Simulation summary

[WC] L1₂-ordered Pt3Ag, +2.25% axial strain along [111] at fixed cross-section: density of states within about 0.2 eV of the Fermi level = 0.974 states/eV per atom, mean Fermi velocity = 4.007 10⁵ m/s
[PBEsol] orthorhombic Sc2Ga3 [Immm, No. 71]: density of states within about 0.2 eV of the Fermi level = 0.751 states/eV per atom
[rVV10] WTe3 [Cmcm], +3.6% shear strain between [001] and [100]: density of states within about 0.2 eV of the Fermi level = 0.448 states/eV per atom, energy relative to the unstrained cell = 5.376 meV/atom, shear stress = 1.771 GPa
[HSE06] tetragonal Ru4ZnGa5 [P4/mmm, No. 123]: density of states within about 0.2 eV of the Fermi level = 0.274 states/eV per atom
[PBEsol] monoclinic Fe2Pt3Ni3 [Cm, No. 8]: density of states within about 0.2 eV of the Fermi level = 1.014 states/eV per atom, spin polarisation near the Fermi level = -45.46 %, largest spin moment on one atom = 2.802 μB
[PBEsol] SrBa3Au4 [P3m1]: density of states within about 0.2 eV of the Fermi level = 0.646 states/eV per atom, shear modulus (Hill average) = 7.97 GPa, Young's modulus (Hill average) = 21.32 GPa, elastic constant C11 = 57.54 GPa, elastic constant C12 = 37.82 GPa, elastic constant C13 = 7.87 GPa
[r²SCAN+rVV10] NbReSTe3 [P3m1]: density of states within about 0.2 eV of the Fermi level = 0.932 states/eV per atom
[MS-PBEl] Cs2RuCl5Br [I4mm], +1.5% uniaxial strain along [100]: density of states within about 0.2 eV of the Fermi level = 0.554 states/eV per atom, spin polarisation near the Fermi level = -100 %, largest spin moment on one atom = 1.478 μB
[LDA] tetragonal Ni2GeSi [P4/nmm, No. 129], -1.5% (001) biaxial strain (remark: doubtful): density of states within about 0.2 eV of the Fermi level = 0.293 states/eV per atom
[r²SCAN+D3(BJ)-ATM] tetragonal Sc3Ru2Ga [P4/mmm, No. 123], (001) in-plane biaxial strain of +2%, no out-of-plane cell relaxation: density of states within about 0.2 eV of the Fermi level = 0.462 states/eV per atom, energy relative to the unstrained cell = 12.29 meV/atom, mean in-plane stress, positive in tension = 5.514 GPa
[r²SCAN] tetragonal FeCo2Rh [I-4m2, No. 119]: density of states within about 0.2 eV of the Fermi level = 0.700 states/eV per atom, mean Fermi velocity = 3.944 10⁵ m/s, spin polarisation near the Fermi level = -62.96 %, largest spin moment on one atom = 3.128 μB
[MVS] rhombohedral W2Co3Ni3 [R32, No. 155], (0001) in-plane biaxial strain of +2.25%, no out-of-plane cell relaxation: density of states within about 0.2 eV of the Fermi level = 0.796 states/eV per atom
[PBEsol] tetragonal Nb5MnRh4 [P4/mmm, No. 123]: density of states within about 0.2 eV of the Fermi level = 0.828 states/eV per atom
[LDA] trigonal MoSn2Se3Te3 [P3m1, No. 156]: density of states within about 0.2 eV of the Fermi level = 0.403 states/eV per atom
[optB86b-vdW] rock-salt ZrN [Fm-3m]: density of states within about 0.2 eV of the Fermi level = 0.334 states/eV per atom, mean Fermi velocity = 10.17 10⁵ m/s
[AM05] monoclinic Y2CoMnCSi2 [Cm, No. 8]: density of states within about 0.2 eV of the Fermi level = 0.469 states/eV per atom
[PBEsol] CeFeSi [P4/nmm] (remark: doubtful): density of states within about 0.2 eV of the Fermi level = 1.671 states/eV per atom, spin polarisation near the Fermi level = 29.66 %
[rev-vdW-DF2] RbMnP [P4/nmm] (remark: doubtful: this method may have relaxed the cell to another structure than the given one): density of states within about 0.2 eV of the Fermi level = 0.552 states/eV per atom, largest spin moment on one atom = 2.702 μB, magnetocrystalline anisotropy (positive for an easy axis) = 0.062 meV/atom, magnetocrystalline anisotropy per volume (positive for an easy axis) = 0.353 MJ/m³, orbital moment of the most magnetic element = 0.006 μB [experiment: ordered moment = 3.87 μB (powder, for Mn, 12.5 K, neutron diffraction)]
[OFR2] tetragonal Ca2Ir4InGe3 [P-4m2, No. 115], -2.4% [001] uniaxial strain: density of states within about 0.2 eV of the Fermi level = 0.433 states/eV per atom
[LDA] tetragonal NiMo5Ir2 [P-4m2, No. 115], at the lattice parameters of TiMo5Ir2: density of states within about 0.2 eV of the Fermi level = 1.067 states/eV per atom
[LDA] rhombohedral Ba2PtCu [R3m, No. 160], (0001) in-plane biaxial strain of -2.25%, no out-of-plane cell relaxation: density of states within about 0.2 eV of the Fermi level = 0.986 states/eV per atom, mean Fermi velocity = 2.688 10⁵ m/s, energy relative to the unstrained cell = 9.501 meV/atom, mean in-plane stress, positive in tension = -2.065 GPa
[BEEF-vdW] Hg4MnSe4Te [I-4]: density of states within about 0.2 eV of the Fermi level = 0.049 states/eV per atom, spin polarisation near the Fermi level = 73.35 %, largest spin moment on one atom = 4.174 μB
[r²SCAN] trigonal HfPdNiAl [P-3m1, No. 164]: density of states within about 0.2 eV of the Fermi level = 0.516 states/eV per atom
[r²SCAN] triclinic Li7Ga [P-1, No. 2]: density of states within about 0.2 eV of the Fermi level = 0.347 states/eV per atom